Computed values

AsLiYb [Pnma, no. 62] | r2SCAN+rVV10 | formation energy: -1.21 eV/atom
Co2Fe2O11Sr5 [I4/mmm, no. 139] | r2SCAN+U | formation energy: -2.31 eV/atom
TaV2C2 [P63/mmc] | DFT (r2SCAN) | formation energy: -0.54 eV/atom
CuMn2NTe [P4/mmm, no. 123] | DFT (r2SCAN) | formation energy: -0.22 eV/atom
alpha-GaAsO4 [P3121] | DFT (PBE) | formation energy: -1.47 eV/atom [measured: formation enthalpy = -240.6 kcal/mol, or -1.739 eV/atom (298 K)]
Li4O5Os [C2/c, no. 15] | DFT (r2SCAN) | formation energy: -1.82 eV/atom
BaCuO6Si2 [P4/mmm, no. 123] | DFT (r2SCAN) | formation energy: -2.67 eV/atom
CsMgScSe3 [Cmcm, no. 63] | r2SCAN+rVV10 | formation energy: -1.72 eV/atom
SrCuScTe3 [Cmcm] | HSEsol | formation energy: -1.33 eV/atom
OsPt3Ti2Zn2 [R3m, no. 160] | DFT (r2SCAN) | formation energy: -0.68 eV/atom
Ag2BaPbS3 [R3m, no. 160] | hybrid DFT (HSE06) | formation energy: -0.88 eV/atom
AgGaSeS [I212121] | DFT (PBE) | formation energy: -0.48 eV/atom
Cu8B24S13 [P1] | r2SCANh | formation energy: -0.36 eV/atom
Li5N2 [I41/amd] | DFT (r2SCAN) | formation energy: -0.24 eV/atom
AlCrTiV [F-43m, no. 216] | r2SCAN+rVV10 | formation energy: -0.33 eV/atom
β-CK2O3 | DFT (PBE) | formation energy: -1.77 eV/atom [measured: CK2O3 (P21/c): formation enthalpy = -1181 kJ/mol (298 K)]
FK2Sb2Yb2 [I4/mmm, no. 139] | DFT (r2SCAN) | formation energy: -1.58 eV/atom
C15 Mo2Zr [Fd-3m, no. 227] | DFT (PBE) | formation energy: -0.14 eV/atom [measured: formation enthalpy = -17.4 kJ/mol (powder, high-temperature direct synthesis calorimetry)]
F6NaV [Fm-3m, no. 225] | r2SCAN+U | formation energy: -2.93 eV/atom
Cs3F9Mo2 [R3m, no. 160] | r2SCAN+U | formation energy: -2.92 eV/atom
double perovskite Ba2O6OsSc | DFT (PBE) | formation energy: -2.50 eV/atom
Tl2PdF6 [P-3m1] | DFT (r2SCAN) | formation energy: -1.81 eV/atom
CuKMoS4 [C2, no. 5] | DFT (r2SCAN) | formation energy: -0.84 eV/atom
Mg3Sn13 [Im-3m, no. 229] | DFT (PBE) | formation energy: 0.00 eV/atom